As measured, Nd2Ti2O7 (P21) has a volume of 12.25 Å³/atom (diffraction). Nd2Ti2O7 (space group P2_1) was studied in r²SCAN0, where its V/N equals 12.2 Å^3/atom. CsTa3O6(SeO3)2 (space group P-3m1) was studied in HSEsol, where its calculated band gap Eg equals 4.18 eV. When SnNb2O6 (C2/c) is measured, the optical gap is 2.3 eV (powder, diffuse reflectance). Within r²SCANh, foordite (SnNb2O6) (on the r2SCAN structure) is found to have a calculated band gap Eg of 2.49 eV. GdAlO3 perovskite (space group Pnma) was studied in HSE06 (remark: in its own antiferromagnetic order), where its total magnetic moment per atom equals 0.00 μB/atom.